Calculated properties

| Compound | Space group | Theory | V/N [Å³/atom] | measured |
|---|---|---|---|---|
| Cs4Ge(P2Se6)2 | Pca2_1, #29 | DFT (r2SCAN) | 34.0 | volume = 32.01 Å³/atom (293 K, diffraction) |
| Mn3O4 | I41/amd | PBE0 | 11.2 | volume = 11.16 Å³/atom (diffraction) |